Calculated properties

ordered ReSTe₀.₅Se₀.₅ (space group Imm2), superlattice, 1/1 stacking by PET-MAD-S 1.6 (machine-learned potential) → formation energy from the elements -0.53 eV/atom
Zr₂WAu (space group P4/mmm) by DFT (PBEsol) → formation energy from the elements -0.28 eV/atom
NbMoB₄ (space group P6/mmm), superlattice, 2/2 stacking by r2SCAN meta-GGA → formation energy from the elements -0.51 eV/atom
HfTiCu₃ (space group P2₁/m), superlattice, 2/2 stacking by DFT (PBEsol) → formation energy from the elements -0.13 eV/atom
ordered AlSb₀.₅As₀.₅ (space group P6̄m2), superlattice, 3/3 stacking by HSE06 hybrid DFT → formation energy from the elements -0.15 eV/atom
ZrSnGe₂O₈ (space group Cmmm), superlattice, 2/2 stacking by HSE06 hybrid DFT → formation energy from the elements -2.13 eV/atom
B2 MgY by TM (remark: doubtful: it includes the strain energy of another functional's geometry) → formation energy from the elements -0.13 eV/atom; vs experiment: formation enthalpy -25.2 kJ/mol (powder)
HfFeAg₄ (space group F4̄3m) by DFT (PBEsol) → formation energy from the elements 0.38 eV/atom